When Ni3Hg2S2 in I2_13 is calculated with r²SCAN, the mean atomic volume is 16.6 Å3/atom.
We ran r2SCAN+D4 on NH3BH3 in Cmc2_1 and found that its calculated smallest direct band-gap energy Eg,dir is 6.76 eV.
When BaZnGe in P6_3/mmc is calculated with r²SCAN, the mean atomic volume is 27.6 Å3/atom. In the lab, it shows a volume of 27.68 Å³/atom (diffraction).
When La5CoSi4 in P-1 is calculated with r²SCAN, the E_f is -0.63 eV per atom.
When trigonal Cs3Sb2Cl9 in P321 is calculated with PBE, the crystal density is 3.15 g cm⁻³, the formation energy with respect to competing phases is -73 meV atom⁻¹ and the cohesive energy (E_coh) is 2.93 eV per atom.
We ran r2SCANh on Mg5CdS6 in P31m and found that its mean atomic volume is 23.0 Å3/atom.
We ran r2SCAN0 on LiSrF3 in Pm-3m and found that its calculated smallest direct band-gap energy Eg,dir is 10.85 eV, its crystal density is 4.62 g cm⁻³ and its formation energy with respect to competing phases is 43 meV atom⁻¹.
When Cu2SiP2 in I-42d is calculated with r²SCAN, the E_f is -0.14 eV per atom.
We ran r²SCAN on UVC2 in Pnma and found that its net magnetic moment μ is 0.00 Bohr magnetons per atom.
We ran r²SCAN on WNiSi in Cmcm and found that its E_f is -0.42 eV per atom.
We ran the learned potential PET-MAD, at its own relaxed structure and not DFT's on Cs2MgGe4 in F-43m and found that its volume V after geometry optimisation with a machine-learned force field is 32.29 Å3/atom, its MLIP formation energy (MLIP-relaxed structures) is -0.253 eV per atom and its MLIP energy above competing phases (MLIP-relaxed structures) is 28 meV atom⁻¹.
We ran r2SCAN+rVV10 on Mn2O3F in Cmcm and found that its calculated smallest direct band-gap energy Eg,dir is 0.68 eV.